Computed values

LaSc3Se4O4 (space group C2)
functional: GGA-PBEsol
mean atomic volume: 16.5 Å3/atom

HfSeTe (space group P3m1), +1% biaxial strain in the (0001) plane
functional: r²SCAN+D3(BJ)
mean atomic volume: 28.5 Å3/atom

Ti6O (space group P-31m)
functional: GGA-PBEsol
mean atomic volume: 14.8 Å3/atom
experiment: volume 15.43 Å³/atom (diffraction)

tetragonal CoAlRuCu (space group I4/mmm)
functional: HISS
mean atomic volume: 12.8 Å3/atom

trigonal ordered Cd0.125Mg0.875O (space group P3m1)
functional: r²SCAN+D3(BJ)
mean atomic volume: 12.2 Å3/atom

tetragonal MgHfZrIn3 (space group I4/mmm)
functional: HSE
mean atomic volume: 22.0 Å3/atom

BaTiAs2O8 (space group P-3)
functional: GGA-PBEsol
mean atomic volume: 14.3 Å3/atom

HfZrS4 (space group C2/m)
functional: LDA
mean atomic volume: 21.5 Å3/atom

tetragonal HfZrMoGa (space group P4mm)
functional: SCAN
mean atomic volume: 18.3 Å3/atom

2H-WS2
functional: LDA
mean atomic volume: 17.1 Å3/atom
experiment: volume 17.68 Å³/atom (diffraction)

monoclinic Y4Zr2C5N (space group Cm)
functional: PET-OMat-S (machine-learned potential)
mean atomic volume: 14.9 Å3/atom

orthorhombic PtPd2 (space group Cmcm)
functional: WC
mean atomic volume: 14.8 Å3/atom

Ge2SiC (space group P-4m2)
functional: r²SCAN
mean atomic volume: 16.4 Å3/atom

NaCl-type GaN
functional: r²SCAN
mean atomic volume: 9.4 Å3/atom
experiment: GaN (P63mc): volume 11.52 Å³/atom (diffraction)

rhombohedral Au2CuIn2Sn (space group R3m)
functional: r²SCAN
mean atomic volume: 21.9 Å3/atom

orthorhombic HfSnO4 (space group Cmmm), at p = 3 GPa
functional: r²SCAN
mean atomic volume: 12.1 Å3/atom